Simulation summary

B5P2AsSb2 (space group Imm2) was studied in hybrid DFT (HSE06), where its calculated bandgap energy equals 1.17 eV. CmPd3 (space group Pm-3m) was studied in HSE12s, where its calculated bandgap energy equals 0.00 eV. powellite (calcium molybdenum oxide) (-0.8% biaxial strain in the (100) plane) was studied in HSEsol, where its calculated bandgap energy equals 4.96 eV. When unstrained CaMoO4 (tetragonal scheelite, I41/a) is measured, the band gap is 4.5 eV (single crystal, optical absorption). MnAgO2 (space group P-1) was studied in DFT (PBEsol), where its calculated bandgap energy equals 0.26 eV. As measured, MnAgO2 (C2/m) has a band gap of 1.43 eV (powder, indirect optical transition). Within TM, FeNiAs (space group P-62m) (spins parallel) is found to have a calculated bandgap energy of 0.00 eV. C12H10O2 (space group P2_1/c) was studied in HSE06+D3, where its calculated bandgap energy equals 3.37 eV. HoSb2O4Cl (space group P4/mmm) was studied in WC, where its calculated bandgap energy equals 0.00 eV. C3H6N8 (space group P-1) (at 2 GPa) was studied in HSE06+D3(BJ), where its calculated bandgap energy equals 5.25 eV. NbSn2Se2Te4 (space group P3m1) was studied in rev-vdW-DF2, where its calculated bandgap energy equals 0.00 eV. Within hybrid DFT (HSE06), SnAu4Ag (space group F-43m) is found to have a calculated bandgap energy of 0.00 eV. Within DFT-LDA, Sr2BiI (space group R-3m) is found to have a calculated bandgap energy of 0.78 eV. C18H16S2 (space group P2_1/c) was studied in HSE06+D3(BJ), where its calculated bandgap energy equals 3.50 eV. Within DFT (r2SCAN), CGe14Si (space group P3m1) is found to have a calculated bandgap energy of 0.00 eV. Sn3Zr2Se10 (space group C2/m) (+0.8% uniaxial strain along [010]) was studied in rev-vdW-DF2 (remark: doubtful: the gap is so narrow that the bands may be crossed or inverted), where its calculated bandgap energy equals 0.09 eV. Pb2FeC6P6 (space group P-3) was studied in hybrid DFT (HSE06), where its calculated bandgap energy equals 1.46 eV. Within hybrid DFT (HSE06), Ir2RbCs3Cl2Br10 (space group Pmm2) (at 4 GPa) (remark: doubtful: the run may have ended in a false, metastable or unconverged electronic or spin state) is found to have a calculated bandgap energy of 0.00 eV. Within DFT (PBEsol), MgSnP2O8 (space group C2/m) (-0.5% biaxial strain in the (010) plane) is found to have a calculated bandgap energy of 2.92 eV. Hg2ZnSb2 (space group P3m1) (+1% biaxial strain in the (0001) plane, other dimensions held) was studied in hybrid DFT (HSE06), where its calculated bandgap energy equals 0.00 eV. Within vdW-DF, CaSc2CSn (space group P4/mmm) is found to have a calculated bandgap energy of 0.00 eV. PdSe5 (space group C2/m) was studied in DFT (r2SCAN) (remark: doubtful: it relaxed to a cell whose proportions differ from the given one's by over 8%), where its calculated bandgap energy equals 0.25 eV. Within HISS, In2Rh8TiHf5 (space group P2/m) (+2.4% biaxial strain in the (100) plane, other dimensions held) is found to have a calculated bandgap energy of 0.00 eV. Within PBE0@PBE, epsilon-tellurium(IV) iodide (+2.25% uniaxial strain along [001]) is found to have a calculated bandgap energy of 3.08 eV. InSb (space group Cmcm) (+1% biaxial strain in the (100) plane) was studied in hybrid DFT (HSE06), where its calculated bandgap energy equals 0.00 eV. In experiments on unstrained InSb (zincblende, F-43m), the band gap is 0.18 eV (298 K). Within DFT (PBEsol), Ir2Pd2CoNi3Si4 (space group Fmm2) (+1.5% shear strain between [010] and [100]) is found to have a calculated bandgap energy of 0.00 eV. LiNa4I5 (space group R-3m) (+2% biaxial strain in the (11-20) plane, other dimensions held) was studied in DFT (PBEsol), where its calculated bandgap energy equals 3.50 eV. Hg2Mg3Te5 (space group R3m) was studied in WC, where its calculated bandgap energy equals 0.68 eV. Sn2ZnO3 (space group P4mm) was studied in HSE06+D3(BJ), where its calculated bandgap energy equals 1.78 eV. Within DFT-LDA, S (space group Cmcm) (at 6 GPa) is found to have a calculated bandgap energy of 0.64 eV. Experimentally, S (Fddd) at ambient pressure has a band gap of 2.6 eV (300 K). Hg2Mg3S4Se (space group R3m) was studied in HSE12, where its calculated bandgap energy equals 1.81 eV. FeZr3Hf3Sb2 (space group P-62m) was studied in hybrid DFT (HSE06), where its calculated bandgap energy equals 0.00 eV. Within hybrid DFT (HSE06), AgCuY2Se4 (space group Pm) (-2.4% biaxial strain in the (001) plane) is found to have a calculated bandgap energy of 2.20 eV. Al2SnI6 (space group R3) was studied in HSE06+D3, where its calculated bandgap energy equals 2.79 eV.